Computed values

1. C (Fd-3m), biaxial ε∥ = +2.4%, (001) plane: vdW-DF-cx volume 6 Å³/atom; vs expt.: unstrained C (Fd-3m): volume 5.67 Å³/atom (323 K, diffraction)
2. BiTlCs2Br6 (Fm-3m), biaxial ε∥ = +1.5%, (001) plane: PET-OMat-S (machine-learned potential) volume 46 Å³/atom